{"compound": "SrPd4Bi2", "system": "(001) film, about 11 Å thick (on the ordered crystal's own axes), with As for the outermost Bi", "method": "DFT-HSE06", "calculated band gap Eg [eV]": 0.00}
{"compound": "tantalum lead sulfide Ta3PbS6", "space_group": "#193", "method": "DFT-r2SCAN", "unit cell dimension a [Å]": 5.806, "lattice parameter c [Å]": 14.95, "experimental value": "c = 14.84 Å (single crystal, single-crystal XRD of)"}